Simulation summary

- trigonal Ni$_2$HfZrS$_6$ in P3m1: r²SCAN+rVV10 crystal density 5.05 g/cc, formation energy ΔE$_{cp}$ relative to the most competing phases 67 meV/atom, atomization energy per atom 5.31 eV/atom, N(E$_F$) 0.23 per eV per atom
- monoclinic La$_2$Mn$_2$Ge$_2$N in C2/m: r²SCAN+DMFT at 600 K with a fixed double counting, paramagnetic energy gap from paramagnetic DMFT 0.0 eV, largest instantaneous local magnetic moment along one axis from DMFT 3.39 μ_B, maximum persistent local magnetic moment along one axis in the paramagnetic state (DMFT) 3.09 μ_B
- OII-HfO$_2$: DFT (r2SCAN) crystal density 11.76 g/cc, formation energy ΔE$_{cp}$ relative to the most competing phases 116 meV/atom, atomization energy per atom 7.70 eV/atom; vs expt.: HfO2 (monoclinic, P21/c): cohesive energy 7.6959 eV per atom (0 K); HfO2 (tetragonal, P42/nmc): density 10 g/cm³
- O3-LiCrO$_2$: r²SCAN+U largest atomic magnetic moment 2.41 μ_B, net magnetization 0.00 T, min(E$_{non}$-FM) − E$_{FM}$ -45 meV per magnetic atom; vs expt.: ordered moment 2.68 μB (for Cr, neutron diffraction)
- Ta5Ge in P2/m: DFT (r2SCAN) atomic volume 17.6 Å^3/atom
- monoclinic CsLiFeCrV$_2$O$_9$ in P2$_1$/m: hybrid DFT (HSE06) calculated electronic band gap 3.30 eV
- tetragonal Ni$_9$Ge in P4/m: DFT (r2SCAN) magnetic moment 0.51 Bohr magnetons per atom
- triclinic Sc$_5$Ge$_2$ in P$\bar{1}$: DFT (r2SCAN) magnetic moment 0.00 Bohr magnetons per atom
- tetragonal NbV$_2$Ga in P4$_2$/mmc, (0 0 1)-oriented surface: DFT (r2SCAN) work function 3.80 eV
- orthorhombic Hf$_2$PtAl in Amm2: DFT (r2SCAN) formation enthalpy -0.77 eV/atom
- hexagonal Cu$_5$FeIn$_6$O$_{13}$ in P$\bar{6}$m2: r²SCAN+U crystal density 6.32 g/cc, formation energy ΔE$_{cp}$ relative to the most competing phases 10 meV/atom
- Sn2VO5 in P-1: r²SCAN+U+rVV10 largest atomic magnetic moment 1.50 μ_B, net magnetization 0.00 T, min(E$_{non}$-FM) − E$_{FM}$ -4 meV per magnetic atom
- tetragonal LaFeRuGe$_2$ in I$\bar{4}$m2, treated as non-magnetic: DFT (r2SCAN) crystal density 8.11 g/cc, atomization energy per atom 5.00 eV/atom, N(E$_F$) 0.505 per eV per atom
- LiYVO4 in Pnma: the RPA on the spins' coupling (on r²SCAN+U's orbitals) (remark: too small to rank the orders) E$_{AFM}$ − E$_{FM}$ (RPA) -1 meV per magnetic atom
- mcconnellite (CuCrO$_2$): r²SCAN+U crystal density 5.60 g/cc, formation energy ΔE$_{cp}$ relative to the most competing phases -59 meV/atom
- cubic Rb$_2$Te, (1 1 0)-oriented surface: r²SCAN+rVV10 surface formation energy 0.24 J m-2
- triclinic ZrCo$_2$Ag in P$\bar{1}$: DFT (r2SCAN) (remark: the magnetic order is undecided) magnetic moment 0.00 Bohr magnetons per atom
- triclinic Ag$_2$RhSiSe$_5$ in P$\bar{1}$: HSE06+D3 calculated lowest direct bandgap 0.92 eV, crystal density 6.50 g/cc
- orthorhombic Zr$_2$PtSb$_4$ in Cmcm: r²SCAN+rVV10 crystal density 9.03 g/cc, formation energy ΔE$_{cp}$ relative to the most competing phases 100 meV/atom, atomization energy per atom 4.83 eV/atom, N(E$_F$) 0.43 per eV per atom
- monoclinic Ag$_2$FeSbC$_2$O$_4$F$_{12}$ in Cm, (1 0 0)-oriented surface: r²SCAN+rVV10 (remark: may be polar) surface formation energy 0.31 J m-2
- monoclinic CsPt$_2$In in C2/c: DFT (r2SCAN) atomic volume 25.8 Å^3/atom
- monoclinic Cr$_2$NbO$_6$ in P2$_1$: r²SCAN+U atomic volume 10.6 Å^3/atom
- orthorhombic RbCeHgO$_3$ in Imm2: DFT (r2SCAN) (remark: the magnetic order is undecided) magnetic moment 0.00 Bohr magnetons per atom
- NiPd11Tl4H3 in P4mm: r²SCAN+DMFT at 600 K with a fixed double counting, paramagnetic energy gap from paramagnetic DMFT 0.0 eV, largest instantaneous local magnetic moment along one axis from DMFT 1.01 μ_B, maximum persistent local magnetic moment along one axis in the paramagnetic state (DMFT) 0.44 μ_B
- Fe4Al3 in I4/mmm: DFT (r2SCAN) crystal density 5.67 g/cc, formation energy ΔE$_{cp}$ relative to the most competing phases 38 meV/atom, atomization energy per atom 4.40 eV/atom, N(E$_F$) 0.33 per eV per atom
- Li4CaSeI4 in P3m1: AFQMC on cohesion (with the RPA's size correction) auxiliary-field QMC cohesive energy E$_{coh}$ 3.24 eV/atom, correlation fraction of the cohesive energy (E$_{coh}$^corr/E$_{coh}$) 28 %
- cubic AgI in Fm$\bar{3}$m: DFT (r2SCAN) magnetic moment 0.00 Bohr magnetons per atom
- triclinic Au$_5$Ge$_2$As$_3$ in P$\bar{1}$: r²SCAN+rVV10 atomic volume 20.4 Å^3/atom
- triclinic CuSiO$_3$ in P$\bar{1}$: r²SCAN+DMFT at 600 K magnetic-ion contribution to the states at the poorer edge of the DMFT gap (0 if there is no gap or a wide band sets it) 55 %
- rhombohedral Y$_2$Mn$_3$Si in R$\bar{3}$m: DFT (r2SCAN) G-modulus 52 GPa, modulus of elasticity in tension 123 GPa
- orthorhombic CsFeO$_2$ in Pbcm: r²SCAN+U largest atomic magnetic moment 3.66 μ_B, net magnetization 0.00 T, min(E$_{non}$-FM) − E$_{FM}$ -357 meV per magnetic atom; vs expt.: CsFeO2 (Pbca): ordered moment 3.9 μB (for Fe, neutron powder diffraction)
- monoclinic BiInO$_4$ in P2$_1$/c: DFT (r2SCAN) formation enthalpy -1.30 eV/atom